Calculated properties

| Compound | Symmetry | System | Functional | Result | measured |
|---|---|---|---|---|---|
| C3Si2Ti | #119 | +1% biaxial strain in the (001) plane | DFT (PBE) | strain normal to the (001) plane -0.823 % | - |
| S8Sn3V | #10 | +1.5% uniaxial strain along [100], other dimensions held | PBE+D3(BJ) | net moment 0.06 μB/atom | - |
| Br2MnN2V | #187 | +0.75% biaxial strain in the (0001) plane | DFT (LDA) | density of states within about 0.2 eV of the Fermi level 0.522 states/eV per atom; spin polarisation near the Fermi level 21.94 %; largest spin moment on one atom 4.117 μB | - |
| MoTe4W | #187 | - | rVV10 | volume 26.6 Å³/atom | - |
| B2NP | #156 | - | DFT (PBEsol) | volume 8.7 Å³/atom | - |
| Bi3GaO6 | #146 | - | hybrid DFT (HSE06) | calculated band gap 3.29 eV | - |
| CoIrRuW | #47 | +1.5% uniaxial strain along [100] | DFT (PBEsol) | lattice constant a 3.766 Å; lattice constant b 3.717 Å; lattice constant c 3.798 Å; density 16.74 g/cm³; mean distance to the nearest neighbour 2.646 Å; shortest distance from Ir to its first shell of neighbours 2.646 Å | - |
| C11Si | #8 | - | DFT (PBE) | volume 6.5 Å³/atom | - |
| AlInP2 | #160 | on the lattice of GaAlP2 | HSE06@PBE | calculated smallest direct gap 3.016 eV | Al0.5In0.5P (alloy, F-43m): smallest direct gap 2.69 eV (film, 5 K) |
| Ag3Au3Sn2 | #25 | - | MACE-MPA-0 (machine-learned potential) | shear modulus (Hill average) 12.84 GPa; Young's modulus (Hill average) 36.46 GPa | - |
| C6Si2Ta7W | #8 | -1.6% uniaxial strain along [001] | DFT (PBE) | longest distance from Si to its first shell of neighbours 2.593 Å; mean transverse strain 0.539 % | - |
| O6Pb2SnTi | #123 | - | SevenNet-l3i5 (machine-learned potential) | volume 13.3 Å³/atom | - |
| Sc2AlGaP4 | P3m1 | - | MACE-MPA-0 (machine-learned potential) | lowest optical phonon at the zone centre (negative if imaginary) 18.14 cm⁻¹ | - |
| Ba3MgNb2O9 | #164 | -2.4% uniaxial strain along [0001] | r2SCAN+rVV10 | hole mass (harmonic mean over directions) 1.362 m_e | - |
| AlGa2InO6 | #8 | - | DFT (PBE) | energy of formation -2.03 eV/atom | - |
| rocksalt ClRb | #225 | - | DFT (PBE) | volume 37.6 Å³/atom | volume 35.63 Å³/atom (diffraction) |